TbNiAl2 (Cmcm): theory against experiment

### Net moment
| source | value | notes |
|---|---|---|
| PBEsol+U+SOC | 1.554 μB/atom | calculated |
| DFT-r2SCAN | 1.563 μB/atom | calculated |
| DFT-HSE06 | 1.584 μB/atom | calculated |
| DFT-PBEsol | 1.548 μB/atom | calculated |
| lab | 1.75 μB | saturation moment per atom, MgCuAl2 type, polycrystal, 2 K, in 90 kOe field, magnetization |
| lab | 1.755 μB | saturation moment per atom, polycrystal, 2 K, isothermal magnetization |